Computed values

B20 CoGe (space group P213); DFT (PBEsol); shear modulus (Hill average): 88.28 GPa; Young's modulus (Hill average): 228.5 GPa; elastic constant C11: 287.9 GPa; elastic constant C12: 133.7 GPa; elastic constant C44: 96.65 GPa
Ba2SnZrO6 (space group P4/mmm); SevenNet-0 (machine-learned potential); shear modulus (Hill average): 85.18 GPa; Young's modulus (Hill average): 213.7 GPa; Poisson's ratio (Hill average): 0.255; longitudinal speed of sound in a polycrystal: 6.356 km/s; transverse speed of sound in a polycrystal: 3.647 km/s; elastic Debye temperature: 488.4 K
La2FeAlO6 (space group P4/mmm); MACE-MPA-0 (machine-learned potential); shear modulus (Hill average): 103.1 GPa; Young's modulus (Hill average): 259.3 GPa; elastic constant C11: 307.0 GPa; elastic constant C12: 111.6 GPa; elastic constant C13: 116.6 GPa; elastic constant C33: 300.1 GPa
WC-type MoN (space group P-6m2); PET-MAD-S 1.6 (machine-learned potential); shear modulus (Hill average): 113.7 GPa; Young's modulus (Hill average): 297.8 GPa; elastic constant C11: 416.8 GPa; elastic constant C12: 173.6 GPa; elastic constant C13: 166.1 GPa; elastic constant C33: 511.9 GPa [experiment: MoN (P63mc): shear modulus = 190 GPa (ultrasonic sound velocities)]
Ac2ZnGe (space group Fm-3m); PET-OMat-S (machine-learned potential); shear modulus (Hill average): 21.22 GPa; Young's modulus (Hill average): 54.90 GPa; elastic constant C11: 67.90 GPa; elastic constant C12: 32.50 GPa; elastic constant C44: 23.96 GPa; Poisson's ratio (Hill average): 0.293
TiSiO4 (space group Cmmm); DFT (PBE); shear modulus (Hill average): 144.5 GPa; Young's modulus (Hill average): 359.9 GPa
Li3Mg (space group Fm-3m); MACE-MPA-0 (machine-learned potential); shear modulus (Hill average): 11.81 GPa; Young's modulus (Hill average): 29.84 GPa; elastic constant C11: 27.80 GPa; elastic constant C12: 17.69 GPa; elastic constant C44: 20.58 GPa; Poisson's ratio (Hill average): 0.264
LiAg2In (space group Fm-3m), on the lattice of LiAg2Ge; PET-OMat-S (machine-learned potential); shear modulus (Hill average): 24.53 GPa; Young's modulus (Hill average): 67.77 GPa; elastic constant C11: 106.6 GPa; elastic constant C12: 89.23 GPa; elastic constant C44: 47.57 GPa; Poisson's ratio (Hill average): 0.381
HgZn5STe5 (space group P3m1); r2SCAN meta-GGA; shear modulus (Hill average): 21.76 GPa; Young's modulus (Hill average): 56.99 GPa; elastic constant C11: 77.68 GPa; elastic constant C12: 37.05 GPa; elastic constant C13: 29.52 GPa
NaCuBr2 (space group P4/mmm); DFT (PBE); shear modulus (Hill average): 12.32 GPa; Young's modulus (Hill average): 32.74 GPa; elastic constant C11: 47.60 GPa; elastic constant C12: 24.31 GPa; elastic constant C13: 23.23 GPa; elastic constant C33: 51.15 GPa
MoSn3S8 (space group R-3m); MACE-MPA-0 (machine-learned potential); shear modulus (Hill average): 21.88 GPa; Young's modulus (Hill average): 54.04 GPa; elastic constant C11: 70.64 GPa; elastic constant C12: 20.43 GPa; elastic constant C13: 12.74 GPa; elastic constant C33: 72.68 GPa
Li2ScAsS4 (space group C2/m); MACE-MPA-0 (machine-learned potential); shear modulus (Hill average): 35.39 GPa; Young's modulus (Hill average): 88.27 GPa; Poisson's ratio (Hill average): 0.247; longitudinal speed of sound in a polycrystal: 5.927 km/s; transverse speed of sound in a polycrystal: 3.435 km/s; elastic Debye temperature: 432.1 K